Co$_2$PdPt$_5$ in I4/mmm, uniaxial strain ∥ [001]: -1.2% by r²SCAN -> lowest optical phonon at the zone centre (negative if imaginary) 65.54 cm⁻¹
La$_6$SbAs$_2$Te$_3$ in C2/m by PET-MAD-S 1.6 (machine-learned potential) -> bulk modulus 57 GPa
YFe$_2$GeSi in I4mm by HSE06 (remark: doubtful) -> formation energy -0.26 eV/atom
YPt$_3$Ga$_4$ in P4/mmm by PET-OMat-S (machine-learned potential) -> elastic constant C44 24.13 GPa, Poisson's ratio (Hill average) 0.423, longitudinal speed of sound in a polycrystal 3.611 km/s, transverse speed of sound in a polycrystal 1.321 km/s, elastic Debye temperature 168.2 K
CaHg$_2$ZnS$_4$ in P3m1 by r²SCAN -> volume 25.5 Å³/atom
In$_2$Ga$_3$P$_2$As$_3$ in Imm2, +2% biaxial strain in (001), no Poisson relaxation by r²SCAN -> calculated smallest direct gap 0.520 eV
CdSbO$_2$I in P2$_1$/m by mTASK -> hole mass (harmonic mean over directions) 0.789 m_e
LaTiRh$_2$Zn in I$\bar{4}$m2 by SevenNet-l3i5 (machine-learned potential) -> volume 19.2 Å³/atom
In$_7$As$_2$Sb$_5$ in R3m, uniaxial strain ∥ [11$\bar{2}$0]: -0.75% by revPBE0 -> volume 33.4 Å³/atom
Mg6S5Te in Cm by r²SCAN (remark: without LO-TO splitting) -> highest zone-center phonon 382 cm-1
Pb$_2$Sn$_2$HgS$_5$ in Cm by HSE06 -> volume 26.0 Å³/atom
Ba$_2$TcH$_7$ in Cm by PBEsol -> volume 13.7 Å³/atom
TiVC in Cm by HSE06 (remark: doubtful: it includes the strain energy of another functional's geometry) -> formation energy -0.64 eV/atom
CaCo$_2$O$_6$ in P$\bar{3}$1m, uniaxial strain ∥ [11$\bar{2}$0]: +2.25% by r2SCAN+rVV10 (remark: doubtful: the cells may differ in a second way, such as a distortion that only some of them made, so their differences needn't come from the stated change) -> density of states within about 0.2 eV of the Fermi level 0.471 states/eV per atom
RbKZn$_2$F$_6$ in Fm$\bar{3}$m by HSE06 (remark: doubtful: it includes the strain energy of another functional's geometry) -> energy of mixing from KZnF3 and RbZnF3 in the Pm-3m structure 1.504 meV/atom
ZnO$_2$ in Pa$\bar{3}$, biaxially strained by +1% in the (001) plane by r²SCAN -> calculated band gap 2.81 eV [experimental value: ZnO2 (Pa-3): band gap = 4.6 eV (nanostructure, optical absorption)]
Nb$_5$WC$_3$N$_3$ in P3m1 by HSE06 -> density of states within about 0.4 eV of the Fermi level 0.271 states/eV per atom
Co$_3$Al$_2$Ge$_2$ in Immm, cell parameters taken from Co$_3$Ga$_2$Ge$_2$ by r²SCAN -> lowest optical phonon at the zone centre (negative if imaginary) 107.0 cm⁻¹
Ba$_4$SiGeO$_8$ in Pmn2$_1$ by rigid-ion Morse (force field) -> volume 17.0 Å³/atom
GaAlS$_2$Se in Cm, biaxially strained by -0.5% in the (100) plane by HSE12 -> lowest optical phonon at the zone centre (negative if imaginary) 90.39 cm⁻¹
cubic TaC, shear strain of +2.25% between the [001] and [110] directions by LDA -> density of states within about 0.2 eV of the Fermi level 0.309 states/eV per atom, mean Fermi velocity 9.485 10⁵ m/s, Drude plasma energy (mean over directions) 8.332 eV, resistivity times mean free path, ρλ (mean over directions) 6.876 10⁻¹⁶ Ω m², energy relative to the unstrained cell 3.418 meV/atom, shear stress 4.503 GPa [experimental value: unstrained TaC (Fm-3m): plasma energy = 7.9 eV (fit to optical phase data)]
Po$_3$Se$_4$S$_2$ in P1 by r2SCAN+D3(BJ) -> hole mass (harmonic mean over directions) 0.238 m_e, highest zone-centre vibration of the computed cell 321.6 cm⁻¹, energy of mixing from PoSe2 and PoS2 in the C2/m structure 7.277 meV/atom
W$_4$Rh in R$\bar{3}$m, cell parameters taken from Nb$_4$Rh by PBEsol (remark: doubtful) -> resistivity at 300 K 88.6 μΩ cm
ZrCuSn in P$\bar{6}$m2 by PBEsol -> bulk modulus 121 GPa
Ga3As2Sb in Cm by CHGNet 0.3.0 (machine-learned potential) -> volume 25.7 Å³/atom
AgNiP in F$\bar{4}$3m by r²SCAN -> formation energy 0.09 eV/atom
InAl$_2$P$_2$As in I$\bar{4}$m2, cell parameters taken from GaAl$_2$P$_2$As by PBEsol (remark: without LO-TO splitting) -> highest zone-center phonon 461 cm-1
2-MnP$_4$, biaxially strained by -2% in the (010) plane by HSE06 -> lattice constant a 4.969 Å, lattice constant b 5.800 Å, lattice constant c 5.698 Å, density 4.311 g/cm³, mean distance to the nearest neighbour 2.165 Å, shortest distance from P to its first shell of neighbours 2.142 Å [experimental value: MnP4 (P-1): a = 5.861, b = 5.104, c = 5.836 Å (diffraction, on the paper's own axes); unstrained MnP4 (triclinic 2-layer (2L), P-1): density = 4.065 g/cm³ (298 K, X-ray density)]
Sc$_2$MnAgC in P4/mmm by LDA -> magnetic moment 0.00 μB/atom
HfGe5N8 in I-4 by r2SCAN+D3(BJ) -> mean electronic relative permittivity 5.642, long-wavelength refractive index (mean over directions) 2.375
CdZn$_4$Se$_3$Te$_2$ in R3m by HISS -> calculated smallest direct gap 1.247 eV, hole mass (harmonic mean over directions) 0.342 m_e
CoNiP in P4/nmm by SevenNet-0 (machine-learned potential) -> formation energy -0.54 eV/atom